Simulation summary

## LaIr2Ga2 (I4/mmm), (101) surface, ending in half a plane of La over Ir
r2SCAN meta-GGA results
tensile surface stress averaged over directions: 0.1 N/m

## CsK<sub>2</sub>Ho(PO<sub>4</sub>)<sub>2</sub> (P-3m1), v<sub>Cs</sub> center
DD-RSH-CAM results
remark: further charges may be stable; 4f levels left out
transition level above valence band (0/-1): 2.38 eV
transition level below conduction band (0/-1): 6.90 eV

## wurtzite AlN (P6<sub>3</sub>mc), C<sub>N</sub>-Y<sub>Al</sub> associate
r2SCAN meta-GGA results
transition level above valence band (+3/0): -0.01 eV
transition level above valence band (0/-1): 2.00 eV

## NaCl-type BaO, (110) facet, outermost layer BaO, subsurface BaO, from the bulk band edges
HSE06 hybrid DFT results
ionization energy: 3.8 eV
lab value: BaO (Fm-3m): ionisation energy = 5 eV (photoemission threshold)

## clinopyroxene MgGeO3 (C2/c), (110) surface, ending in O over Mg
r2SCAN meta-GGA results
filled surface states above valence top: 0.12 eV
tensile surface stress averaged over directions: 1.0 N/m

## Be<sub>2</sub>SnSiAs<sub>4</sub> (I-4), v<sub>Si</sub> center, at the allowed chemical potentials that minimize its formation energy
r²SCAN with HSE06 band edges results
remark: further charges may be stable
formation energy with Fermi level at valence band top (charge +2): 1.82 eV
formation energy with Fermi level at valence band top (charge +1): 1.58 eV
formation energy with Fermi level at valence band top (charge 0): 1.63 eV
formation energy with Fermi level at valence band top (charge -1): 3.79 eV
formation energy with Fermi level at valence band top (charge -2): 4.66 eV
formation energy with Fermi level at valence band top (charge -3): 5.93 eV

## WSeS (P-3m1), Se<sub>S</sub> center, at the allowed chemical potentials that minimize its formation energy
r²SCAN+rVV10 with HSE06 band edges results
formation energy with Fermi level at valence band top (charge 0): -0.04 eV

## MgGa<sub>2</sub>F<sub>6</sub> (C2/c), (31-1) facet, outermost layer F, subsurface 2 F
r2SCAN meta-GGA results
computed gap at face: 4.65 eV

## RbMnF<sub>4</sub>·H<sub>2</sub>O (C2/c), (10-1) facet, outermost layer H, subsurface HO
r²SCAN+U results
moment within spheres of topmost atoms (Mn): 3.23 μB

## ZnTa<sub>2</sub>O<sub>6</sub> (P4<sub>2</sub>/mnm)
r2SCAN meta-GGA results
volume: 11 Å³ per atom
lab value: ZnTa2O6 (Pbcn): volume = 11.32 Å³/atom (diffraction)

## BaHgSn (P6<sub>3</sub>/mmc), (10-11) facet, outermost layer Hg, subsurface Sn
r2SCAN meta-GGA results
work function: 3.8 eV

## LaRhSn (P-62m), (11-20) facet, outermost layer 2 La, subsurface Sn
r2SCAN meta-GGA results
work function: 2.8 eV

## LiNbO3-type ZnSnO<sub>3</sub>, (0001) facet, outermost layer a half layer of Sn, subsurface Zn, from the bulk band edges
r2SCAN meta-GGA results
electron affinity: 4.6 eV

## Cu<sub>2</sub>CdGeTe<sub>2.5</sub>Se<sub>1.5</sub> (I-42m), statistically disordered mixed crystal
HSE06 hybrid DFT results
computed band gap with spin-orbit coupling: 0.56 eV
computed gap bowing: 0.31 eV
bowing with spin-orbit coupling: 0.45 eV

## wurtzite GaN, F<sub>N</sub>-Mg<sub>Ga</sub> associate
HSE06 hybrid DFT results
net spin moment (charge +1): 0 μB
net spin moment (charge -1): 0 μB

## K2ZnSb(SH)S3 (P-1), Cl on S's site, site 2i at 0.01 0.8 0.29
r²SCAN with HSE06 band edges results
emission width at 300 K (hole capture at charge 0): 0.54 eV

## Cd3SiO5 (P4/nmm), (100) surface, ending in half a plane of Cd over O
r2SCAN meta-GGA results
tensile surface stress averaged over directions: -0.1 N/m

## ThNBr (P4/nmm), N<sub>Br</sub> center, at the allowed chemical potentials that minimize its formation energy
r²SCAN+rVV10 with HSE06 band edges results
remark: further charges may be stable
formation energy with Fermi level at valence band top (charge -2): 7.38 eV

## RbDyS<sub>2</sub> (R-3m), Mg<sub>Dy</sub> center
r²SCAN+rVV10 with HSE06 band edges results
remark: 4f levels left out
transition level above valence band (0/-1): 0.62 eV
transition level below conduction band (0/-1): 2.57 eV

## CoSbS<sub>3</sub> (Pnma), Co<sub>i</sub> center, at the allowed chemical potentials that minimize its formation energy
r²SCAN with HSE06 band edges results
remark: further charges may be stable
formation energy with Fermi level at valence band top (charge +3): 0.86 eV
formation energy with Fermi level at valence band top (charge +2): 0.47 eV
formation energy with Fermi level at valence band top (charge +1): 0.80 eV

## In<sub>6</sub>S<sub>7</sub> (P2<sub>1</sub>/m), v<sub>S</sub> center, 2e position (0.24, 0.25, 0.23), grown under conditions most conducive to this defect
r²SCAN with HSE06 band edges results
remark: further charges may be stable
formation energy with Fermi level at valence band top (charge +2): 0.95 eV
formation energy with Fermi level at valence band top (charge +1): 1.53 eV
formation energy with Fermi level at valence band top (charge 0): 1.29 eV
formation energy with Fermi level at valence band top (charge -2): 2.69 eV

## Sr<sub>4</sub>CaO<sub>5</sub> (I4/m), (110) facet, outermost layer SrO, subsurface SrO and CaO
r2SCAN meta-GGA results
outer atoms move out from slab middle (O): -0.15 Å
outer atoms move out from slab middle (Sr): -0.09 Å

## SrSnV<sub>2</sub>O<sub>8</sub> (C2/c), Al<sub>Sn</sub> center
r²SCAN with HSE06 band edges results
emission width at 300 K (electron capture at charge 0): 0.65 eV

## Sr3Ga3N5 (P-1), (100) surface, ending in N over 2 Sr
r2SCAN meta-GGA results
surface energy: 0.9 J/m²

## AsP<sub>3</sub> (Pm)
r²SCAN+rVV10 results
layer spacing in the crystal: 5.51 Å
shortest contact between layers: 3.32 Å

## CaMg<sub>2</sub>As<sub>2</sub> (P-3m1), Pr<sub>Ca</sub> center, at the allowed chemical potentials that minimize its formation energy
r²SCAN with HSE06 band edges results
formation energy with Fermi level in mid gap: -0.21 eV

## bixbyite In<sub>2</sub>O<sub>3</sub> (Ia-3), Si<sub>In</sub>-H<sub>i</sub> associate
r2SCAN meta-GGA results
binding energy (positive if they attract) (Si_In(+1) + H_i(+1) → Si_In–H_i(+2)): 0.22 eV

## wurtzite ZnO, vacancy-mediated sodium diffusion on the zinc sublattice, triply negative
HSE06 hybrid DFT results
remark: The guest and the vacancy have formal charges of one sign, so they may repel, and be kept together only by the definition
migration barrier (within the (0 0 1) plane): 1.25 eV
top of the highest hop in which the guest moves: 0.61 eV

## ZnFe2(AsO4)2(OH)2 (P21/c), (011) surface, ending in O over half a plane of Zn and OH, from the bulk band edges
HSE06 hybrid DFT results
electron affinity: 4.7 eV

## beta-Si3N4 (P63/m), Si on N's site next to interstitial H
r2SCAN meta-GGA results
metastable transition level above valence band (+2/+1): 1.34 eV
metastable transition level above valence band (+1/0): 0.82 eV
metastable transition level above valence band (0/-1): 4.26 eV
metastable transition level above valence band (-1/-2): 3.46 eV

## In<sub>3</sub>AsSe<sub>6</sub> (P-1), v<sub>Se</sub> center, atomic position 2i: 0.26, 0.95, 0.09
r²SCAN+rVV10 with HSE06 band edges results
remark: further charges may be stable
emission width at 300 K (electron capture at charge +1): 0.40 eV

## monoclinic HfO<sub>2</sub>, Sr<sub>Hf</sub> center
HSE06 hybrid DFT results
remark: the host may rearrange around Sr_Hf(+2); shallow levels aren't counted
highest stable charge: 2 e